DFT results

Li3(O2)F (P63/mmc) was studied in rev-vdW-DF2, where its mass per unit volume equals 2.39 g/cm3 and its energy above the convex hull of competing phases equals 27 meV per atom.
cubic gallium monophosphide (carriers: holes) was studied in full matrix elements in PBEsol, on HSE06's bands, where its hole mobility μh (full matrix elements) equals 260 cm²/Vs.
CsZnInAs2 (P42/mmc) was studied in HSE06, with r2SCAN's spin-orbit correction, where its calculated absorber energy bandgap (Eg) in the photodiode equals 0.61 eV.
Within DFT (r2SCAN), TiW3N6 (P63/mcm) is found to have a visible light transmission (VLT) at 10 nm film thickness of 42 %, a −ε1/ε2 at 633 nm of 0.00, a reflectivity at 633 nm of 33 %, an absolute reflectance anisotropy between polarizations at 633 nm of 16 points, an imaginary part of the interband dielectric function averaged over 800–2500 nm of 9.7 and a ⟨σ_abs⟩/V over the 700–1350 nm band for a small sphere in H₂O of 4.8 μm² per μm³.
Within hybrid DFT (HSE06), CdBe3Se4 (I-42m) is found to have a magnetic moment per atom of 0.00 Bohr magnetons per atom.
Within hybrid DFT (HSE06), AuGaTe2 (I-42d) (remark: without spin-orbit coupling) is found to have a calculated electronic band gap of 0.19 eV.
Within r2SCAN+D4, hexagonal molybdenum monophosphide is found to have a compression modulus of 236 GPa. Experiment gives it a bulk modulus of 213 GPa (WC-type hexagonal, powder, 300 K, high-pressure synchrotron XRD).
Within strained cells' levels (r2SCAN, without spin-orbit coupling), CsSnAs (P63mc) (temperature: 600, bands: hse06, carriers: holes, doping: 19) is found to have a hole deformation potential of 1.2 eV.
Within DFT (r2SCAN), CoRh3O6 (R3) is found to have a mass per unit volume of 7.67 g/cm3, an energy above the convex hull of competing phases of 31 meV per atom and a cohesive energy Ec of 4.77 eV atom⁻¹.
Within r2SCAN+U, Bi3Ni2TaO9 (P21/c) is found to have an E_form of -1.76 eV atom⁻¹.
CuBeO2 (P42/mmc) (temperature: 300) was studied in r2SCAN+U (remark: without scattering by spins), where its largest principal value of the r2SCAN+U BTE lattice thermal conductivity tensor at 300 K equals 84.05 W/(m K), its κl,avg (300 K, isotopically pure, BTE, r²SCAN+U) equals 74.39 W/(m K), its lattice thermal conductivity along the a axis at 300 K from the Boltzmann transport equation with r2SCAN+U equals 84.05 W/(m K), its r2SCAN+U phonon thermal conductivity in the b direction at 300 K from the Boltzmann transport equation equals 84.05 W/(m K) and its phonon thermal conductivity in the c direction at 300 K from the BTE with r2SCAN+U force constants equals 44.70 W/(m K).
Within r2SCAN+rVV10, ordered CdTe0.875Se0.125 (F-43m) is found to have a phonon thermal conductivity κph in the direction where it is highest, from the Boltzmann equation with r2SCAN at 300 K of 3.76 W/(m K).